[MS-PBEl] K₂AsOF₅ [I4mm, no. 107]: energy of formation = -2.27 eV per atom
[MS1] Cd₂Al₂O₅ [Ima2, no. 46], in the unit cell of Ca₂Al₂O₅: theoretical smallest direct gap = 1.115 eV
[HSE06] BiSb₃ [R3̄m, no. 166]: volume = 32.7 Å³ per atom
[MACE-MPA-0 (machine-learned potential)] LaBiAl₂O₆ [R3, no. 146]: bulk modulus = 154 GPa
[CHGNet 0.3.0+D3(BJ) (machine-learned potential)] LiSO₃F [C2/m, no. 12], biaxial ε∥ = +0.75%, (001) plane: volume = 12.4 Å³ per atom [experiment: unstrained LiSO3F (C2/m): volume = 13.50 Å³/atom (diffraction)]
[LDA] Cu₂SiS₃ [Imm2, no. 44], biaxial ε∥ = -2.25%, (010) plane: energy relative to the unstrained cell = 10.05 meV/atom, mean in-plane stress, positive in tension = -4.184 GPa
[HSE06] Ni2CuGa [P4/mmm]: volume = 11.5 Å³ per atom
[r²SCAN] Pr₂AlNiO₆ [R3̄, no. 148]: largest spin moment on one atom = 1.673 μB
[BEEF-vdW] Mo₈FeW [P1̄, no. 2] (remark: not the ground state): net moment = 0.27 μB per atom
[PBEsol+D3] NaSrAs [F4̄3m, no. 216]: lowest optical phonon at the zone centre (negative if imaginary) = 150.7 cm⁻¹
[PET-OMat-S (machine-learned potential)] CsCuCdTe₂ [Cmme, no. 67]: bulk modulus = 13 GPa
[r2SCAN+rVV10] ordered Ba₀.₂₅Ca₀.₇₅Te [Cmmm, no. 65]: volume = 34.8 Å³ per atom
[r²SCAN] AgCuAl4 [P4/mmm]: volume = 17.1 Å³ per atom
[HISS] SrGeCl₆ [Fm3̄m, no. 225]: bulk modulus = 25 GPa
[PBEsol+DMFT] CoZrF₆ [R3̄, no. 148]: largest lasting moment of a d shell in the paramagnet = 2.922 μB, largest instantaneous moment of a d shell = 2.936 μB
[PBEsol] KN3 [P4/mmm]: hole mass (harmonic mean over directions) = 1.947 m_e, elastic constant C11 = 40.23 GPa, elastic constant C12 = 5.58 GPa, elastic constant C13 = 10.93 GPa, elastic constant C33 = 93.84 GPa